Simulation summary

formula; space group; case; theory; remark; result; measured
CsK2InBr4; I4/mmm, No. 139; -; HSE06 hybrid DFT; -; volume 41 Å³ per atom; -
BaTiS4; C2/c, No. 15; -1% (100) biaxial strain; GGA-PBEsol; doubtful; mean electron effective mass 2.26 electron masses; -
BaCaCuZn4Ge3; P-4m2, No. 115; -; HSEsol; -; density of states within about 0.4 eV of the Fermi level 0.263 states/eV per atom; -
Ba3Sc2Cu2O5S2; I4/mmm, No. 139; +1% (110) biaxial strain; r2SCAN meta-GGA; -; theoretical band gap 2.0 eV; unstrained Ba3Sc2Cu2O5S2 (I4/mmm): band gap 3.27 eV (powder, diffuse reflectance)
PdPt2Al4; C2/m, No. 12; -; GGA-PBEsol; -; formation energy -0.7 eV per atom; -
NbPt3; I4/mmm; +2.4% biaxial strain in the (001) plane, other dimensions held; vdW-DF3-opt1; doubtful: the average over energy may be far from the value at the Fermi level itself, and can even change the other way; density of states within about 0.2 eV of the Fermi level 0.531 states/eV per atom; -
LiHg2InSe2S2; P-4; -; HSE06 hybrid DFT; -; theoretical smallest direct gap 1.529 eV; -
Kr; R-3m; -; PET-OMat-S (machine-learned potential); doubtful: it includes the strain energy of another functional's geometry; energy relative to the hcp structure -0.49 meV/atom; -